Simulation summary

| compound | symmetry | case | experiment | theory | remark | result |
|---|---|---|---|---|---|---|
| In2Ga2Sb3As | Pmm2 | - | - | DFT (PBEsol) | - | formation energy -0.11 eV/atom |
| tetragonal BiTl | #123 | - | - | DFT (PBEsol) | - | volume 29.8 Å³/atom |
| rhombohedral Ge₇Si₃ | #160 | - | - | GFN1-xTB (tight binding) | - | theoretical band gap 0.22 eV |
| tetragonal CaO₆Pb₂Sr | #123 | on the lattice of SrCaHf2O6 | - | DFT-LDA | - | mean distance to the nearest neighbour 2.190 Å; mean distance from the Pb site to its 6 nearest neighbours 2.024 Å |
| rhombohedral CuLi₂Mn₃O₈ | #166 | - | - | PBE+U | - | volume 10.3 Å³/atom |
| hcp Cu | - | - | Cu (fcc, Fm-3m): bulk modulus = 137 GPa (298 K) | GFN1-xTB (tight binding) | - | bulk modulus 73 GPa |
| B1 CNb | - | +0.75% biaxial strain in the (001) plane | - | DFT (PBE) | - | lowest optical phonon at the zone centre (negative if imaginary) 497.9 cm⁻¹ |
| hexagonal Ge₃Sn | #186 | - | - | PET-MAD-S 1.6 (machine-learned potential) | - | volume 26.1 Å³/atom |
| rhombohedral LiNaNb₂O₆ | #146 | - | - | DFT (PBE) | - | hole mass (harmonic mean over directions) 2.682 m_e |
| rhombohedral AgLiO₆Ta₂ | #155 | - | - | MACE-MPA-0 (machine-learned potential) | - | formation energy -2.49 eV/atom |
| orthorhombic F₂HP | #19 | -1% biaxial strain in the (001) plane | - | rev-vdW-DF2 | doubtful | hole mass (harmonic mean over directions) 1.478 m_e |
| trigonal SSe₃TiW | #156 | - | - | GFN1-xTB (tight binding) | - | density of states within about 0.2 eV of the Fermi level 0.325 states/eV per atom |
| tetragonal HfPdRuSi₂ | #119 | on the lattice of HfRuNiSi2 | - | DFT (PBEsol) | - | resistivity times mean free path, ρλ (along c) 8.026 10⁻¹⁶ Ω m² |
| trigonal AsGa₂P | #156 | - | GaP0.5As0.5 (alloy, F-43m): smallest direct gap = 2.04 eV (polycrystal, 1e+17 carriers per cm³, 300 K, electroreflectance) | r2SCAN meta-GGA | - | theoretical smallest direct gap 1.134 eV |
| orthorhombic Si₄TaTi₂W | #25 | - | - | DFT (PBEsol) | - | lattice constant a 3.005 Å; lattice constant b 8.060 Å; lattice constant c 4.900 Å; density 8.016 g/cm³; mean distance to the nearest neighbour 2.609 Å; shortest distance from Ti to its first shell of neighbours 2.602 Å |
| orthorhombic Al₄B₄N₇P | #25 | - | - | r²SCAN+rVV10 | - | electron effective mass 0.58 m_e |
| monoclinic MoO₄W | #8 | at 4 GPa | - | r²SCAN+rVV10 | - | theoretical band gap 0.90 eV |
| tetragonal IrNiSi₄ | #123 | - | - | MACE-MPA-0 (machine-learned potential) | - | formation energy -0.44 eV/atom |
| hexagonal CsI₃Mn | #194 | - | volume = 40.42 Å³/atom (diffraction) | DFT (PBE) | - | volume 42.3 Å³/atom |
| monoclinic Hf₄SSe₇ | #8 | - | - | MACE-MPA-0+D3(BJ) (machine-learned potential) | - | bulk modulus 34 GPa |
| monoclinic FeS₈Ti₄ | #12 | - | - | r2SCAN meta-GGA | - | theoretical band gap 0.00 eV |
| monoclinic CoGe₂Pd | #4 | - | - | DFT (PBE) | - | density 8.809 g/cm³; mean distance to the nearest neighbour 2.402 Å; lattice constant a 4.843 Å; lattice constant b 4.761 Å; lattice constant c 5.080 Å; β of the conventional cell 90.73 ° |
| double perovskite Cs2AgInF6 | Fm-3m | - | - | MACE-MPA-0 (machine-learned potential) | - | shear modulus (Hill average) 8.85 GPa; Young's modulus (Hill average) 24.52 GPa; elastic constant C11 43.70 GPa; elastic constant C12 31.20 GPa; elastic constant C44 11.18 GPa; Poisson's ratio (Hill average) 0.385 |
| monoclinic K₂Ni₃O₄ | #15 | - | - | PBE+U | - | formation energy -1.20 eV/atom |